Calculated properties

Mg2ZnN2 (#139), -1% uniaxial deformation along [100]
functional: r²SCAN
lattice parameter c: 12.17 Å
density ρ: 4.016 g/cm³
⟨dNN⟩: 1.962 Å
shortest bond length from Zn to its first coordination sphere: 1.834 Å
first-shell Zn bond distance (max.): 1.834 Å
mean strain normal to the load axis: 0.083 %

K2SrMgBi2 (#115)
functional: AM05
calculated bandgap: 0.5 eV

BaAgAsO4 (#63)
functional: r²SCAN+D3(BJ)-ATM
conduction-band effective mass: 0.38 m0

In4GaP5 (R3m)
functional: GW (G₀W₀@r²SCAN)
calculated smallest valence-to-conduction band gap at the same k-point: 1.352 eV
experiment: Ga0.2In0.8P (alloy, F-43m): band gap 1.54 eV (single crystal, 300 K, direct, absorption)

AlBP2 (#156), +1% uniaxial deformation along [11-20]
functional: r²SCAN
mean strain normal to the load axis: -0.165 %

W3Si4 (#139)
functional: rVV10
heat of formation: -0.2 eV/atom

AsSeCl (P21/m)
functional: rVV10
lowest Γ-point phonon frequency excluding acoustic modes (imaginary reported as negative): 64.40 1/cm

Zr2GaC (#194)
functional: SevenNet-0 (machine-learned potential)
elastic tensor component C44: 44.48 GPa
Poisson's ratio from the Hill-averaged bulk and shear moduli: 0.344
longitudinal sound speed in the polycrystalline material: 5.291 km s⁻¹
speed of sound (shear waves, polycrystal): 2.583 km s⁻¹
Debye temperature from elastic constants: 333.4 K

BaAgAl6 (P4/mmm)
functional: PET-OMat-S (machine-learned potential)
remark: without LO-TO splitting
ω_max(Γ): 341 1/cm

PtNi2Pb (I-4m2)
functional: LDA
average DOS within approximately ±0.2 eV of the Fermi level: 0.726 states/eV per atom
Fermi-surface average of vF: 3.859 10⁵ m/s

ordered CdSnP1.5Sb0.5 (#5)
functional: mBJ
mh* (harmonic average over directions): 0.175 m0

Ta5W2 (#166)
functional: HSE06
average DOS within approximately ±0.2 eV of the Fermi level: 0.692 states/eV per atom

PdAu2In4 (#166)
functional: r²SCAN
cell volume per atom: 22 Å³ per atom

Cr3Si-type Mo3Sn, (001) in-plane biaxial strain of -3%
functional: LDA
average DOS within approximately ±0.2 eV of the Fermi level: 0.594 states/eV per atom

ordered ZnS0.5Se0.5 (#25)
functional: PBEsol
remark: without LO-TO splitting
ω_max(Γ): 319 1/cm

AgMn2AlO4 (I-42m)
functional: r²SCAN
remark: not the ground state
net spin moment: 1.2 μB/atom

MgSiAsP (#24)
functional: PBEsol
heat of formation: -0.3 eV/atom

SrMgPt2Sn (#119)
functional: LDA
heat of formation: -0.8 eV/atom

Pb2Ge3C (#44), cell parameters taken from Sn2Ge3C
functional: r²SCAN
remark: doubtful
average DOS within approximately ±0.2 eV of the Fermi level: 0.156 states/eV per atom

LiLaNI (R3m)
functional: r²SCAN
mh* (harmonic average over directions): 1.286 m0

RbIn2 (Imma), on the lattice of CsIn2
functional: r²SCAN
calculated bandgap: 0.0 eV

zircon-type scandium vanadate
functional: M08-SO
calculated smallest valence-to-conduction band gap at the same k-point: 7.380 eV
experiment: optical gap 3.49 eV (77 K, lowest band of the luminescence excitation spectrum)

rock-salt ZnS (Fm-3m)
functional: PET-MAD-S 1.6 (machine-learned potential)
cell volume per atom: 16 Å³ per atom
experiment: ZnS (8-layer polytype, P63mc): volume 19.71 Å³/atom (diffraction)

Ba2Al3InO8 (P3)
functional: PBEsol
max. Γ phonon freq. (computed cell): 949.2 1/cm